formula  space group  system  theory  remark  result  lab value
Al2PAs  R3m  (11-20)-oriented surface, 11.8 Å thick film  DFT (PBEsol)  -  IP 5.50 eV  -
AgReO4  I41/a  -  r2SCAN meta-GGA  -  atomic volume 13.9 Å³/atom  volume = 14.18 Å³/atom (297 K, diffraction)
dinickel phosphide (Ni2P)  P-62m  (10-10)-oriented surface, 10.1 Å thick film  r2SCAN meta-GGA  doubtful: it includes the strain energy of another functional's geometry  surface energy per unit area 1.31 J m⁻²  -
silver tantalate (AgTaO3)  R-3c  (11-20)-oriented surface, 5.5 Å thick film  PBE0@PBE  -  theoretical E_g (direct) 4.817 eV  -
sodium bismuth sulfide (NaBiS2)  R-3m  (11-20)-oriented surface, 6.0 Å thick film  DFT (PBEsol)  -  electron affinity χ 4.00 eV  -
LiMg2Ag3  P-3m1  -  DFT-LDA  -  theoretical bandgap energy 0.00 eV  -
SnGe3S2Se6  -  nanosheet  DFT (PBE)  doubtful  IP 5.64 eV  -
BiSbSeTe2  -  neutral point defect V_Te (next to 3 Sb) in a sheet, supercell of 35 atoms  HSE06 hybrid DFT  doubtful  IP 4.89 eV  -
Ga2TeSe  R3m  -  DFT-LDA  doubtful: it includes the strain energy of another functional's geometry  enthalpy of formation -0.38 eV atom⁻¹  -
Hf3ZrO8  P1  -  TPSS  doubtful: it includes the strain energy of another functional's geometry  ΔE_mix vs. P21/c HfO2 and P21/c ZrO2 0.656 meV/atom  -
β-Si3N4  P63/m  -  DFT (PBE)  doubtful: it includes the strain energy of another functional's geometry  enthalpy of formation -1.10 eV atom⁻¹  formation enthalpy = -828 kJ/mol (powder, 298.15 K, fluorine combustion calorimetry)
cubic Laves phase LaIr2  -  point defect Hf_La, 1 of 8 replaced  DFT (PBEsol)  -  lattice constant a 7.607 Å; mean dopant-site bond length (CN = 16) 3.126 Å; relative variation of the volume per atom -1.314 %  -